We ran SevenNet-l3i5 (machine-learned potential) on Na2Au2SnPbO4 [C2, #5] (remark: doubtful: it relaxed to a cell whose proportions differ from the given one's by over 8%) and found that its GH is 27.38 GPa, its aggregate Young's modulus Y (VRH) is 71.32 GPa, its Poisson's ratio νH in the Hill approximation is 0.302, its longitudinal acoustic velocity (polycrystalline average) is 3.365 km s⁻¹, its transverse acoustic velocity vT in polycrystalline form is 1.790 km s⁻¹ and its ΘD (elastic) is 235.7 K.
When CaSiTeO6 [P312, #149] is calculated with PBEsol, the static dielectric constant ε0 is 9.6.
When Al2B5N6P [R3m, #160] is calculated with PBEsol (remark: without LO-TO splitting), the maximum zone-center phonon frequency (no LO-TO splitting) is 1182 1/cm.
When Ti2MoAl [Ama2] is calculated with r2SCAN+SOC, the average DOS within approximately ±0.2 eV of the Fermi level is 1.290 states/eV per atom.
We ran bond-order (force field) on SC16 GaAs [Pa-3] and found that its lowest zone-center optical phonon frequency (negative if imaginary) is -77.28 1/cm.
When Ti2AlC [R-3m, #166] ((11-20)-plane biaxial strain: -1.5%) is calculated with PBEsol, the average DOS within approximately ±0.2 eV of the Fermi level is 0.363 states/eV per atom, the mean carrier speed at the Fermi energy is 3.964 10⁵ m/s, the strain energy is 6.560 meV per atom and the average in-plane stress (σxx + σyy)/2 (tensile > 0) is -5.224 GPa.
We ran PBEsol on ordered Sr0.5Ca1.5Li [P4mm, #99] (same cell size and shape as SrCa3Zn2) and found that its ρ(300 K) is 19.6 μΩ-cm.
We ran LDA on ZrTa2Rh9 [P-3m1, #164] (remark: doubtful: it includes the strain energy of another functional's geometry) and found that its ΔH_mix relative to TaRh3 (Pm-3m) and ZrRh3 (Pm-3m) is -5.903 meV per atom.
We ran HSE06+BSE on ordered MgSe0.5Te0.5 [I-42d, #122] (+2.4% biaxial strain in (001), no Poisson relaxation) and found that its n_BSE(589 nm) is 2.615.
We ran r2SCAN+D4 on ordered In0.4Al0.6N [R3m, #160] and found that its lowest zone-center optical phonon frequency (negative if imaginary) is 63.08 1/cm, its mean electronic dielectric constant ε∞ is 5.366 and its long-wavelength refractive index n∞ averaged over polarisation directions is 2.317.
When HgMoO4 [C2/c] (+0.8% uniaxial strain along [100]) is calculated with r2SCAN (remark: doubtful: two programs disagree under PBEsol), the a is 11.37 Å. Measurements on HgMoO4 (C2/c) find a = 11.282, b = 6.055, c = 5.154 Å (structure determination, on the paper's own axes).
We ran PET-OMAD-S (machine-learned potential) on Ga2AlSbAs2 [Cm, #8] and found that its atomic volume is 24.6 Å³/atom.